Simulation summary

Calculations on ScBN2 (P3m1) with PBEsol (remark: without LO-TO splitting) yield a highest phonon wavenumber at q = 0 (without LO–TO splitting) of 1064 1/cm.
With PBEsol, we obtain for In4PSb3 (P3m1) (-0.8% biaxial strain in the (0001) plane) an atomic volume of 31.9 A^3/atom.
With PBEsol, we obtain for FeB (Pnma) (+2.4% uniaxial strain along [010], other dimensions held) (remark: doubtful) a strain-induced change in total energy of 5.946 meV per atom.
Calculations on SnGeSi10 (Cm) (+2.4% biaxial strain in the (001) plane) with PBEsol yield a strain-induced change in total energy of 14.03 meV per atom and a mean biaxial stress (tension positive) of 4.285 GPa.
Calculations on WMo3N2 (Pmm2) with PBE yield a near-Fermi-level density of states (DOS, window half-width ≈ 0.4 eV) of 0.634 states/eV per atom.
Calculations on PdTe2 (P-3m1) (at 3 GPa) with r2SCAN (remark: without LO-TO splitting) yield a highest phonon wavenumber at q = 0 (without LO–TO splitting) of 186 1/cm.
Calculations on Mg3ZnO4 (Cmmm) with r2SCAN+rVV10 (remark: doubtful: it includes the strain energy of another functional's geometry) yield an energy relative to the C2/m phase of 0.74 meV per atom.
With vdW-DF2, we obtain for HgPbSe2 (P4/mmm) a formation energy of -0.39 eV per atom.
Calculations on SiGeN2O (Cc) (+2% uniaxial strain along [100]) with PBE yield a strain-induced change in total energy of 3.320 meV per atom and an axial stress under uniaxial loading (tensile positive) of 4.171 GPa.
With PBE, we obtain for AlInGa2Sb4 (Pm) (-0.8% biaxial strain in the (001) plane) (remark: doubtful: the k-mesh, or the interpolation on it, may be too coarse) a mean biaxial stress (tension positive) of -0.737 GPa.
With PBEsol, we obtain for TiTaAl2 (Pmmm) (at 6 GPa) a min. optical phonon freq. at Γ (imag. as negative) of 96.39 1/cm.
Calculations on a free-standing 2D crystal of GeSb2S4 (-1% biaxial strain in its plane) with PBEsol yield a strain-induced change in total energy of 1.667 meV per atom.
Calculations on GeYSbS4 (I-4m2) with LDA yield a computed E_g of 0.00 eV.
With PBE, we obtain for In2TiMoO6 (P4/mmm) (on the lattice of Li2TiMoO6) an average nearest-neighbor distance of 2.064 Å and an average of the 4 shortest interatomic distances from the In site of 2.621 Å.
Calculations on LiScF4 (R-3m) with HSEsol yield a computed E_g of 8.32 eV.
Calculations on GeSSe (P3m1) with PBE+D3(BJ) yield a min. optical phonon freq. at Γ (imag. as negative) of 131.3 1/cm.
Calculations on HfSi3C2Ge2 (Cmm2) with PBE yield an atomic volume of 16.5 A^3/atom.
Calculations on tetragonal BaTiO3 with revPBE+U (remark: without LO-TO splitting) yield a highest phonon wavenumber at q = 0 (without LO–TO splitting) of 558 1/cm. In experiments on it, the highest zone-centre phonon is 515 cm⁻¹ (single crystal, Raman).
Calculations on layered perovskite KLaTiO4 with r2SCAN yield an atomic volume of 14.2 A^3/atom. In experiments on it, the volume is 14.20 Å³/atom (298 K, diffraction).
Calculations on Co2NiSi6 (I4/mmm) with vdW-DF2 yield an atomic volume of 14.1 A^3/atom.
Calculations on 4H-ZnS (-4.5% biaxial strain in the (0001) plane, other dimensions held) with WC yield a computed min. direct gap of 2.107 eV. Experiment gives unstrained ZnS (4H, P63mc) a band gap of 3.85 eV.
With r2SCAN+rVV10, we obtain for ZrCl (R-3m) an atomic volume of 22.6 A^3/atom. Experimentally, ZrCl (R-3m) has a volume of 22.37 Å³/atom (diffraction).
With r2SCAN, we obtain for Si2GeN4 (P1) (-0.5% uniaxial strain along [010]) a strain-induced change in total energy of 0.272 meV per atom and an axial stress under uniaxial loading (tensile positive) of -1.575 GPa.
With WC, we obtain for RuMoN2 (R-3m) (at 8 GPa) a computed E_g of 0.00 eV.